Formula & Symmetry & Case & Method & Remark & Result & experimental value \\
\hline
rhombohedral NbGaBr$_{6}$ & #148 & - & PET-MAD-S 1.6 (machine-learned potential) & - & arithmetic mean of the Voigt and Reuss shear moduli 6.20 GPa; Hill Young's modulus E$_{H}$ 15.37 GPa; C$_{11}$ 20.48 GPa; C$_{12}$ 4.55 GPa; C$_{13}$ 4.97 GPa; C$_{33}$ 18.91 GPa & - \\
hexagonal Ba$_{3}$B$_{2}$Ti$_{3}$O$_{12}$ & #189 & -0.8% biaxial strain in the (0001) plane & GGA-PBEsol & - & mean atomic volume 12.5 Å3/atom & unstrained Ba3B2Ti3O12 (P-62m): volume 13.03 Å³/atom (diffraction) \\
tetragonal SrTaPt & #129 & - & r²SCAN & doubtful: two programs disagree under PBEsol & bulk resistivity × MFP, c direction 65.54 10⁻¹⁶ Ω m² & - \\
trigonal Fe$_{2}$Zn$_{2}$Ge & #164 & - & r²SCAN & - & magnetic moment 0.94 μB/atom & - \\
monoclinic ordered Cs$_{1.5}$K$_{0.5}$AgP & #6 & - & HSE & - & theoretical smallest direct gap 1.611 eV; direction-averaged hole mass m$_{h}$ (harmonic mean) 1.635 m_e & - \\
rhombohedral CdSnCl$_{6}$ & #148 & - & r²SCAN & - & lowest zone-center optical phonon frequency (negative if imaginary) 67.16 cm⁻¹ & - \\
orthorhombic SrPtZn$_{2}$Ga & #44 & - & OFR2 & - & theoretical band gap E$_{g}$ 0.00 eV & - \\
orthorhombic Mg$_{5}$TiAl$_{2}$ & #21 & - & optB86b-vdW & - & magnetic moment 0.13 μB/atom & - \\
rhombohedral ordered In$_{0.75}$Ga$_{0.125}$Al$_{0.125}$P & #160 & - & GGA-PBEsol & doubtful & low-frequency dielectric constant 13.6 & - \\
stishovite (SiO$_{2}$) & - & - & GGA-PBEsol & - & lowest zone-center optical phonon frequency (negative if imaginary) 216.7 cm⁻¹; lattice thermal conductivity at room temperature, averaged over x, y and z 82.84 W/m-K; lattice thermal conductivity perpendicular to the c axis at room temperature 64.79 W/m-K; κ$_{L}$,c(300 K) 118.9 W/m-K; directionally averaged lattice thermal conductivity at room temperature without isotope scattering 84.70 W/m-K & thermal conductivity 80 W/(m K) (single crystal, 295 K, time-domain thermoreflectance) \\
rhombohedral La$_{2}$RhAu & #160 & - & HSE & - & D(E) averaged from about 0.2 eV below to about 0.2 eV above E$_{F}$ 0.449 states/eV per atom; Fermi-surface average of v$_{F}$ 3.881 10⁵ m/s & - \\
trigonal Ti$_{2}$CN & #156 & - & r²SCAN & - & mean atomic volume 9.8 Å3/atom & - \\
zinc blende Si$_{0.5}$Ge$_{0.5}$ & #216 & +1.2% biaxial strain in the (110) plane & GFN1-xTB (tight binding) & - & mean atomic volume 23.5 Å3/atom & - \\
orthorhombic Mo$_{2}$WAl$_{9}$ & #69 & - & r²SCAN & - & mean atomic volume 14.9 Å3/atom & - \\
orthorhombic ordered In$_{0.75}$Al$_{0.25}$P$_{0.75}$As$_{0.25}$ & #38 & - & LDA & - & theoretical band gap E$_{g}$ 0.71 eV & - \\
rhombohedral BeHgS$_{2}$ & #160 & - & GGA-PBEsol & doubtful & low-frequency dielectric constant 14.1 & - \\
Ag3ZnAl6 & P-3m1 & - & GGA-PBEsol & - & lowest zone-center optical phonon frequency (negative if imaginary) 26.58 cm⁻¹ & - \\
orthorhombic BiPO$_{4}$ & #63 & - & GGA-PBEsol & - & lowest zone-center optical phonon frequency (negative if imaginary) 11.88 cm⁻¹; lattice thermal conductivity at room temperature, averaged over x, y and z 3.296 W/m-K; directionally averaged lattice thermal conductivity at room temperature without isotope scattering 3.302 W/m-K & - \\
monoclinic AgBS$_{2}$ & #15 & -3% biaxial strain in the (001) plane & LDA & - & mean atomic volume 17.3 Å3/atom & - \\
tetragonal Ba$_{2}$ZnIn & #123 & - & GGA-PBEsol & - & Debye temperature from elastic constants 174.9 K & - \\
rhombohedral Y$_{6}$SbO$_{12}$ & #148 & - & SG4 & - & D(E) averaged from about 0.4 eV below to about 0.4 eV above E$_{F}$ 0.551 states/eV per atom & - \\
NaBaAgSnS4 & I-4 & - & GGA-PBEsol & - & enthalpy of formation -1.01 eV/atom & - \\
rhombohedral Zr$_{3}$N$_{4}$ & #166 & - & LDA & - & mean atomic volume 11.9 Å3/atom & Zr3N4 (I-43d): volume 10.94 Å³/atom (diffraction) \\
orthorhombic Y$_{2}$C & #63 & - & PET-OMAD-S (machine-learned potential) & - & mean atomic volume 22.6 Å3/atom & Y2C (R-3m): volume 22.71 Å³/atom (diffraction) \\